DFT results

According to r2SCAN+rVV10, MgCN₂ (magnesium cyanamide) (space group R-3m) has a V/N of 11 Å³/atom.
According to HSE06+D3, Sn₂Te₃ (space group R-3m) has a V/N of 29 Å³/atom.
According to r²SCAN, ScNi₂In₂ (space group P-3m1) has a V/N of 18 Å³/atom.
At the r²SCAN level, CuAg₈ (space group I4/mmm) shows a V/N of 17 Å³/atom.
According to r2SCAN+rVV10, SbTeS (space group C2/m) has a V/N of 29 Å³/atom.
At the r²SCAN level, Ti₄TaIr (space group C2/m) shows a V/N of 16 Å³/atom.
At the r²SCAN level, CuHgS₂ (space group I-42d) shows a V/N of 21 Å³/atom.
According to HSE06, CaTi2O5 (space group Pmmn) has a V/N of 13 Å³/atom.
At the r2SCAN+rVV10 level, CuZn₂InSe₄ (space group I-42m) shows a V/N of 23 Å³/atom.
According to r2SCAN+U, Ruddlesden–Popper NaLaTiO₄ has a V/N of 13 Å³/atom.
According to r2SCAN+rVV10, Ca₄MnS₅ (space group I-4) has a V/N of 29 Å³/atom.
At the r2SCAN+rVV10 level, AgNb₂Te₄ (space group C2/m) shows a V/N of 25 Å³/atom.
According to r2SCAN+rVV10, CsTl₄Sb₂ (space group Cmmm) has a V/N of 35 Å³/atom.
According to r²SCAN, MoPd₈ (space group I4/mmm) has a V/N of 15 Å³/atom.
According to r2SCAN+U+rVV10, Na2NiO2 (space group Cmc21) has a V/N of 11 Å³/atom. In experiments on it, the volume is 11.84 Å³/atom (diffraction).
At the r2SCAN+rVV10 level, MgSn2Bi2 (space group Cmc21) shows a V/N of 29 Å³/atom.